Q: What does DFT (r2SCAN) give for CaSb in Fm-3m?
A: The maximum zone-center phonon frequency without the nonanalytic correction is 179 cm^-1, the frequency of the lowest-lying optical mode is 179 cm^-1 and the frequency ω for in-phase motion of calcium and its periodic copies is 154.9 cm^-1.

Task: estimate the DFT (r2SCAN) result for Hf3Sc in P6_3/mmc.
Answer: maximum zone-center phonon frequency without the nonanalytic correction 208 cm^-1, frequency of the lowest-lying optical mode 78 cm^-1 and frequency ω for in-phase motion of scandium and its periodic copies 193 cm^-1

Task: estimate the DFT (r2SCAN) result for MgN3Ti2 in Immm.
Answer: maximum zone-center phonon frequency without the nonanalytic correction 618 cm^-1

Q: What does rev-vdW-DF2 give for ClFSn in Pnma?
A: The maximum zone-center phonon frequency without the nonanalytic correction is 329 cm^-1 and the Raman shift of the most intense peak is 198.9 cm^-1.

Q: What does r2SCAN+U give for Fe2LaO12Sr3Ta2 in P1?
A: The maximum zone-center phonon frequency without the nonanalytic correction is 802 cm^-1, the strongest IR peak intensity normalized to the sum of all IR intensities is 12 %, the band strength A of the most intense infrared absorption is 2650 km/mol per formula unit, the total integrated infrared absorption intensity per unit volume is 87.99 km/mol per Å³ and the ν (strongest IR line) is 226 cm^-1.

Task: estimate the r2SCAN+U result for O6TeTl6 in R-3.
Answer: maximum zone-center phonon frequency without the nonanalytic correction 635 cm^-1, strongest IR peak intensity normalized to the sum of all IR intensities 34 %, band strength A of the most intense infrared absorption 3325 km/mol per formula unit, total integrated infrared absorption intensity per unit volume 38.98 km/mol per Å³ and ν (strongest IR line) 352 cm^-1

Task: estimate the DFT (r2SCAN) result for enstatite (MgO3Si).
Answer: maximum zone-center phonon frequency without the nonanalytic correction 1151 cm^-1, IR intensity ratio I_max(770–1250 cm⁻¹)/I_total(full spectrum) 13 %, I_IR of the most intense line in the range 770–1250 cm⁻¹ 442 km/mol per formula unit, total IR intensity per unit volume between 770 and 1250 cm⁻¹ 34.20 km/mol per Å³ and position of the strongest infrared absorption line in the range 770 to 1250 cm⁻¹ 935 cm^-1
Experimentally, MgO3Si (Pbca) has a highest zone-centre phonon of 1152 cm⁻¹ (60 K, polarised infrared reflectance).

Task: estimate the DFT (r2SCAN) result for ScCrC2 in Pmmn.
Answer: maximum zone-center phonon frequency without the nonanalytic correction 1001 cm^-1, frequency of the lowest-lying optical mode 158 cm^-1 and RMS phonon frequency 472 cm^-1

Q: What does DFT (r2SCAN) give for KLiTe in P4/nmm?
A: The maximum zone-center phonon frequency without the nonanalytic correction is 332 cm^-1, the Raman scattering efficiency of the strongest peak in the 700–1400 cm⁻¹ range is 0.0 10⁻⁹ per cm and steradian and the combined scattering efficiency of all Raman peaks from 700 to 1400 cm⁻¹ (longitudinal optical phonons omitted) is 0.0 10⁻⁹ per cm and steradian.

Task: estimate the r2SCAN+U result for CoTi2O5 in Cmcm.
Answer: maximum zone-center phonon frequency without the nonanalytic correction 776 cm^-1

Task: estimate the DFT (r2SCAN) result for Ba4Hf3O10 in I4/mmm.
Answer: maximum zone-center phonon frequency without the nonanalytic correction 709 cm^-1, Raman scattering efficiency of the strongest peak in the 120–400 cm⁻¹ range 18.3 10⁻⁹ per cm and steradian, area of the dominant Raman band in the 120–400 cm⁻¹ window normalised to the whole-spectrum area 21 % and combined scattering efficiency of all Raman peaks from 120 to 400 cm⁻¹ (longitudinal optical phonons omitted) 38.5 10⁻⁹ per cm and steradian

Q: What does DFT (r2SCAN) give for As3Ni5Sr in Cmcm?
A: The maximum zone-center phonon frequency without the nonanalytic correction is 306 cm^-1, the frequency of the lowest-lying optical mode is 55 cm^-1 and the frequency ω for in-phase motion of strontium and its periodic copies is 117.4 cm^-1.

Task: estimate the DFT (r2SCAN) result for scheelite-type CaMoO4 in I41/a.
Answer: maximum zone-center phonon frequency without the nonanalytic correction 893 cm^-1, wavenumber of the most intense Raman band in the 120–400 cm⁻¹ region 323 cm^-1, Raman scattering efficiency of the strongest peak in the 120–400 cm⁻¹ range 188.5 10⁻⁹ per cm and steradian, area of the dominant Raman band in the 120–400 cm⁻¹ window normalised to the whole-spectrum area 15 % and combined scattering efficiency of all Raman peaks from 120 to 400 cm⁻¹ (longitudinal optical phonons omitted) 504.3 10⁻⁹ per cm and steradian
Experimentally, it has a highest zone-centre phonon of 877 cm⁻¹ (Raman spectroscopy).

Task: estimate the DFT (r2SCAN) result for Ag6Cd5Sr3 in Immm.
Answer: maximum zone-center phonon frequency without the nonanalytic correction 151 cm^-1, frequency of the lowest-lying optical mode 37 cm^-1 and frequency ω for in-phase motion of strontium and its periodic copies 99 cm^-1

Q: What does DFT (r2SCAN) give for GeHfO4 in I4_1/amd?
A: The maximum zone-center phonon frequency without the nonanalytic correction is 921 cm^-1, the Raman scattering efficiency of the strongest peak in the 120–400 cm⁻¹ range is 118.1 10⁻⁹ per cm and steradian, the area of the dominant Raman band in the 120–400 cm⁻¹ window normalised to the whole-spectrum area is 23 % and the combined scattering efficiency of all Raman peaks from 120 to 400 cm⁻¹ (longitudinal optical phonons omitted) is 272.7 10⁻⁹ per cm and steradian.

Task: estimate the DFT (r2SCAN) result for GaOZr3 in Cmcm.
Answer: maximum zone-center phonon frequency without the nonanalytic correction 439 cm^-1

Q: What does DFT (r2SCAN) give for C5Hf6N in C2/m?
A: The maximum zone-center phonon frequency without the nonanalytic correction is 704 cm^-1, the frequency of the lowest-lying optical mode is 123 cm^-1 and the RMS phonon frequency is 416 cm^-1.

Q: What does DFT (r2SCAN) give for GaV3O9 in C2/c?
A: The maximum zone-center phonon frequency without the nonanalytic correction is 1043 cm^-1, the wavenumber of the most intense Raman band in the 700–1400 cm⁻¹ region is 1010 cm^-1, the Raman scattering efficiency of the strongest peak in the 700–1400 cm⁻¹ range is 500.5 10⁻⁹ per cm and steradian, the area of the dominant Raman band in the 700–1400 cm⁻¹ window normalised to the whole-spectrum area is 37 % and the combined scattering efficiency of all Raman peaks from 700 to 1400 cm⁻¹ (longitudinal optical phonons omitted) is 651.3 10⁻⁹ per cm and steradian.

Q: What does DFT (r2SCAN) give for Hf2ScSn in Cmcm?
A: The maximum zone-center phonon frequency without the nonanalytic correction is 233 cm^-1, the frequency of the lowest-lying optical mode is 72 cm^-1 and the frequency ω for in-phase motion of scandium and its periodic copies is 203.3 cm^-1.

Q: What does DFT (r2SCAN) give for Ir3PY in P4/nmm?
A: The maximum zone-center phonon frequency without the nonanalytic correction is 505 cm^-1, the frequency of the lowest-lying optical mode is 65 cm^-1 and the frequency ω for in-phase motion of yttrium and its periodic copies is 133.8 cm^-1.

Q: What does r2SCAN+rVV10 give for ClHOPb in C2/m?
A: The maximum zone-center phonon frequency without the nonanalytic correction is 3721 cm^-1, the wavenumber of the most intense Raman band in the 120–400 cm⁻¹ region is 138 cm^-1, the Raman scattering efficiency of the strongest peak in the 120–400 cm⁻¹ range is 296.4 10⁻⁹ per cm and steradian, the area of the dominant Raman band in the 120–400 cm⁻¹ window normalised to the whole-spectrum area is 21 % and the combined scattering efficiency of all Raman peaks from 120 to 400 cm⁻¹ (longitudinal optical phonons omitted) is 455.6 10⁻⁹ per cm and steradian.
In experiments on ClHOPb (Pnma), the highest zone-centre phonon is 3506 cm⁻¹ (Raman microscopy).

Q: What does DFT (r2SCAN) give for Au2BaIn in Pnma?
A: The maximum zone-center phonon frequency without the nonanalytic correction is 153 cm^-1, the frequency of the lowest-lying optical mode is 23 cm^-1 and the frequency ω for in-phase motion of barium and its periodic copies is 79.9 cm^-1.

Task: estimate the r2SCAN+U result for Cu6CrO8 in Fm-3m.
Answer: maximum zone-center phonon frequency without the nonanalytic correction 631 cm^-1, strongest IR peak intensity normalized to the sum of all IR intensities 51 %, band strength A of the most intense infrared absorption 3916 km/mol per formula unit, total integrated infrared absorption intensity per unit volume 41.53 km/mol per Å³ and ν (strongest IR line) 448 cm^-1

Q: What does optB86b-vdW give for LiORb in Pnma?
A: The maximum zone-center phonon frequency without the nonanalytic correction is 677 cm^-1.